First-principles data

## SrGaH5 [No. 4]
r2SCAN results
lowest ω_opt(Γ) (< 0 if imaginary): 51.22 1/cm
direction-averaged optical dielectric constant: 3.844
polarization-averaged long-wavelength refractive index: 1.960

## Al4PAsSb2 [No. 121]
B1WC results
calculated E_gap: 1.35 eV

## MgTiTa [No. 129]
PBEsol results
incompressibility: 83 GPa

## XA-type Fe2CoSi, +1.5% equibiaxial strain in (001)
PBEsol+SOC results
total magnetic moment per atom: 1.23 μ_B/atom
experiment: unstrained Fe2CoSi (inverse Heusler Xa (Hg2CuTi type), F-43m): saturation moment per atom = 1.248 μB

## In5B2AsSb6 [R3m]
PBEsol results
lowest ω_opt(Γ) (< 0 if imaginary): 20.17 1/cm

## BeCd4S2Te3 [No. 160]
r2SCAN results
remark: without LO-TO splitting
top zone-centre optical mode: 578 1/cm

## IrCuAl2 [No. 67]
r²SCAN+SOC results
cell volume per atom: 13.3 A^3/atom

## Ca2Sn3As [No. 8]
PBEsol results
incompressibility: 42 GPa

## B4PAsSb2 [Pmm2]
PBEsol+D4+SOC results
remark: without LO-TO splitting
top zone-centre optical mode: 706 1/cm

## SrCa3S4 [No. 123]
HSE06 results
calculated E_gap: 3.43 eV

## MnTe2 [No. 164], same cell size and shape as VTe2
HISS results
calculated E_gap: 0.00 eV

## SrIn2O4 [Fd-3m]
PBEsol results
remark: without LO-TO splitting
top zone-centre optical mode: 581 1/cm

## BeLiVO4 [No. 82], under biaxial strain of +2.25% in the (100) plane, other dimensions fixed
r2SCAN results
static relative permittivity: 7.8

## Mo2GaC [No. 160]
HSE06 results
remark: without LO-TO splitting
top zone-centre optical mode: 674 1/cm

## TiSe2 [No. 136]
PBEsol results
cell volume per atom: 21.9 A^3/atom
experiment: TiSe2 (P-3m1): volume = 21.80 Å³/atom (diffraction)

## MoRh2 [No. 63]
HSE06 results
density of electronic states g(E) within roughly 0.2 eV on either side of the Fermi level: 0.521 states/eV per atom

## SnSi4C5 [No. 82]
HSE06 results
calculated E_gap: 2.50 eV

## delta-AuSn, under uniaxial strain of +0.5% in the [0001] direction
MS2 results
density of electronic states g(E) within roughly 0.2 eV on either side of the Fermi level: 0.328 states/eV per atom
⟨vF⟩: 11.57 10⁵ m/s
ΔE vs. the undeformed cell: 0.383 meV atom⁻¹
uniaxial stress (+ tensile, − compressive): 0.755 GPa

## HfSnSSe3 [No. 8]
HSE06+D3(BJ) results
cell volume per atom: 23.6 A^3/atom

## HgCd2S2Se [No. 160]
r²SCAN+D3(BJ)-ATM results
electron band mass: 0.07 m₀

## Ba4GeP [No. 123]
PBEsol results
cell volume per atom: 38.2 A^3/atom

## CaPtN [No. 131]
r²SCAN+SOC results
formation enthalpy: -0.83 eV/atom

## SrCaZrPbO6 [No. 146], under uniaxial strain of +1.6% in the [1-100] direction
PBEsol results
cell volume per atom: 14.0 A^3/atom

## TaNbC [Cm]
AM05 results
remark: doubtful: it includes the strain energy of another functional's geometry
energy of mixing ΔE_mix (reference states: Nb2C and Ta2C, both in space group P-31m): -2.380 meV atom⁻¹